| crystal | symmetry | case | functional | remark | result | observed |
|---|---|---|---|---|---|---|
| wurtzite magnesium telluride | - | neutral interstitial H atom, 36-atom supercell | HSEsol | doubtful | net spin magnetic moment per cell 1 μ_B | - |
| AlPt | - | (001)-oriented film, t ≈ 7 Å, outermost Al atoms replaced with Ga | GGA-PBEsol | - | N(E) within ~0.2 eV of E_F 0.324 states/eV per atom | - |
| Li2PbGeS4 | I-42m | neutral Pb vacancy, 32-atom cell, from the pure elements | GGA-PBEsol | - | formation enthalpy 3.54 eV | - |
| zinc-blende GaN | F-43m | - | GGA-PBEsol | - | volume per atom 11.4 Å^3/atom | GaN (P63mc): volume 11.52 Å³/atom (diffraction) |
| InAs | Pa-3 | (001) surface, 7.5 Å film | GGA-PBEsol | doubtful: the cells may differ in a second way, such as a distortion that only some of them made, so their differences needn't come from the stated change | calculated E_gap 1.09 eV | bulk InAs (zincblende, F-43m): band gap 0.36 eV (298 K) |
| t-hafnium oxide | - | neutral interstitial Hf, +2.25% biaxial (001) strain, 24-atom supercell, Hf-rich conditions | r²SCAN | doubtful: it includes the strain energy of another functional's geometry | formation enthalpy 4.95 eV | - |
| PaSO | F-43m | As substituting for S, 1 in 8 | r2SCAN+SOC | - | substitution energy E_sub 2.04 eV | - |
| InAl4 | I4/mmm | neutral B interstitial, 25-atom cell | r²SCAN | doubtful: the k-mesh, or the interpolation on it, may be too coarse | N(E) within ~0.4 eV of E_F 0.393 states/eV per atom | - |
| Sn2GeSe6 | P-3m1 | Sb replacing Sn, sublattice concentration 1/8 | r2SCAN+D3(BJ) | - | N(E) within ~0.4 eV of E_F 0.129 states/eV per atom | - |
| GaIn4PAs4 | Imm2 | - | GGA-PBEsol | doubtful | Debye characteristic temperature from elastic data 259.6 K | - |
| WNbSe3Te | P3m1 | - | PW91 | doubtful | N(E) within ~0.4 eV of E_F 0.451 states/eV per atom | - |
| fcc nickel hydride (001) surface | - | 11.0-Å-thick slab | GGA-PBE | doubtful: it includes the strain energy of another functional's geometry | surface energy σ 1.35 J/m^2 | - |